SnGe2SiO8 in C2/m; DFT-PBEsol; directionally averaged hole effective mass (harmonic mean) 1.358 mₑ; Voigt–Reuss–Hill shear modulus 132.0 GPa; Young's modulus E in the Hill approximation 332.3 GPa; Poisson's ratio from the Hill-averaged bulk and shear moduli 0.258; longitudinal sound velocity vl (polycrystalline) 8.199 km/s
TaVO4 in Cmmm; SevenNet-l3i5 (machine-learned potential); average volume per atom 12 A^3/atom
Rb2SiF6 in Fm-3m; DFT-PBEsol (remark: without LO-TO splitting); highest optical phonon frequency at Γ 714 cm^-1 [experimental value: highest zone-centre phonon = 732 cm⁻¹ (powder, infrared absorption in Nujol mull)]
Zn3SeTe2 in I-4m2, +1.2% strain applied along the [001] axis; mBJ; calculated direct gap Eg,dir 2.301 eV
NaLiMn2O4 in P2; DFT-PBEsol; E_f -1.8 eV/atom
hexagonal close-packed Y; DFT-r2SCAN (remark: without LO-TO splitting); highest optical phonon frequency at Γ 159 cm^-1
CuNi5O8 in R-3m; PBE+U; unit cell dimension a 5.839 Å; c-axis length 14.38 Å
Ga5AlN6 in Cm; vdW-DF-C09; average volume per atom 11 A^3/atom
Pb3S2Se in Immm, -1.5% strain applied along the [100] axis; DFT-PBEsol (remark: doubtful: the gap is so narrow that the bands may be crossed or inverted); calculated direct gap Eg,dir 0.130 eV
ordered AlAs0.25P0.75 in P-43m; DFT-PBEsol; calculated bandgap energy 1.1 eV
La2SSe2 in P-6m2; DFT-PBE; θD^el 158.3 K
ScNbZr2F6 in Amm2, under 1.5 GPa pressure; rVV10; calculated bandgap energy 0.0 eV
Sb4NI in P3m1; SevenNet-0 (machine-learned potential) (remark: doubtful: it includes the strain energy of another functional's geometry); E_f 0.3 eV/atom
BiSc3Se2Te4 in R3m; rev-vdW-DF2; ρ 5.819 g/cm^3; average nearest-neighbor distance ⟨dNN⟩ 2.856 Å; unit cell dimension a 4.085 Å; c-axis length 59.96 Å; mean Sc-site bond distance (CN = 6) 2.878 Å
Ti2CN in R-3m, +1.5% (0001) biaxial strain; AM05; density of states within about 0.2 eV of the Fermi energy 0.317 states/eV per atom; average electron speed at the Fermi level 6.076 10⁵ m/s
CuAu-ordered In0.5Ga0.5Sb in P-4m2, -0.5% (001) biaxial strain; DFT (LDA); average volume per atom 30 A^3/atom
NbWMo2S8 in Pmm2, under 3 GPa pressure; PBE+D3(BJ); unit cell dimension a 3.163 Å; lattice parameter b 11.60 Å; c-axis length 5.483 Å; ρ 5.989 g/cm^3; average nearest-neighbor distance ⟨dNN⟩ 2.399 Å; shortest center-to-vertex distance in the S coordination polyhedron 2.394 Å
Ba3HfSn2O9 in P4/mmm, +1% uniaxial strain along [110], other dimensions held; DFT-PBEsol; calculated direct gap Eg,dir 1.742 eV
cubic perovskite LaNiO3, under 2 GPa pressure; SCAN; density of states within about 0.2 eV of the Fermi energy 0.236 states/eV per atom
CdHg2Se3 in P3m1; DFT (LDA); calculated bandgap energy 0.0 eV
BaPbZr2O6 in P4/mmm, -1.5% strain applied along the [110] axis; DFT-PBEsol; average transverse strain 0.436 %
AlRe3 in Fm-3m; DFT-PBEsol; average volume per atom 14 A^3/atom
Hf2N2O in Cmc21; DFT-r2SCAN; average electron effective mass 0.88 mₑ
InSc2GaN4 in I-4m2; MACE-MPA-0 (machine-learned potential); E_f -0.9 eV/atom
Pt2Si3 in P63/mmc, -1% strain applied along the [1-100] axis; PET-OMat-S (machine-learned potential); average volume per atom 16 A^3/atom
Ti4CN2 in I4/mmm; DFT (LDA) (remark: doubtful: it includes the strain energy of another functional's geometry); E_f -1.8 eV/atom
fluorite-type SnO2 in Fm-3m; DFT-PBEsol (remark: doubtful: the gap is so narrow that the bands may be crossed or inverted); calculated bandgap energy 0.1 eV [experimental value: SnO2 (P42/mnm): band gap = 3.5 eV (n-type electrode)]
BaSrHfZrO6 in F-43m, +2% biaxial strain in the (001) plane, other dimensions held; DFT-r2SCAN; strain energy 13.78 meV atom⁻¹; average in-plane stress (σxx + σyy)/2 (tensile > 0) 7.635 GPa
LaInGa in P-6m2, +1.5% (10-10) biaxial strain; PBE+D4; density of states within about 0.2 eV of the Fermi energy 0.553 states/eV per atom; average electron speed at the Fermi level 4.958 10⁵ m/s
ScVIr6B in F-43m; MACE-MPA-0 (machine-learned potential); E_f -0.6 eV/atom
RuWO5 in I4mm; DFT-r2SCAN; net spin moment 0.2 μB per atom
MgLaYO4 in I4mm, under 6 GPa pressure; DFT-r2SCAN (remark: doubtful); directionally averaged hole effective mass (harmonic mean) 1.725 mₑ